Computed values

Formula	Symmetry	Case	measured	Theory	Result
monoclinic KRbTlI3	C2/c	-	-	r²SCAN	energy of formation -1.51 eV per atom
orthorhombic WNbC2	Pmm2	-	-	r²SCAN	energy of formation -0.22 eV per atom
cubic V3Mo	Fm-3m	-	-	DFT-LDA	lowest optical phonon at the zone centre (negative if imaginary) 235.8 cm⁻¹
monoclinic RbTlCuAuI4	C2	-	-	GGA-PBEsol	volume 37.1 Å³ per atom
rhombohedral B4AsSb3	R3m	-	-	HSE	energy of formation 0.25 eV per atom
Co6N	P-31m	-	-	HSE	lowest optical phonon at the zone centre (negative if imaginary) 84.25 cm⁻¹
Ti6IrBi	Pm-3	+1.5% biaxial strain in the (001) plane, other dimensions held	-	r2SCAN-L	density of states within about 0.2 eV of the Fermi level 1.104 states/eV per atom
C49 TiSi2	Cmcm	-	TiSi2 (Fddd): volume 14.14 Å³/atom (diffraction)	HSE	volume 14.0 Å³ per atom
Rh2Cu3Al3	P-62m	-	-	SevenNet-l3i5 (machine-learned potential)	elastic constant C44 51.51 GPa; Poisson's ratio (Hill average) 0.373; longitudinal speed of sound in a polycrystal 5.112 km/s; transverse speed of sound in a polycrystal 2.298 km/s; elastic Debye temperature 319.6 K
trigonal Ta2HfMoP4	P3m1	-	-	vdW-DF3-opt1	volume 15.8 Å³ per atom
trigonal Li2BaCaSb2	P-3m1	-	-	r2SCANh	computed smallest direct gap 1.474 eV
monoclinic ZnSeF	C2	+2.4% biaxial strain in (001), no Poisson relaxation	-	HSE	computed band gap 2.76 eV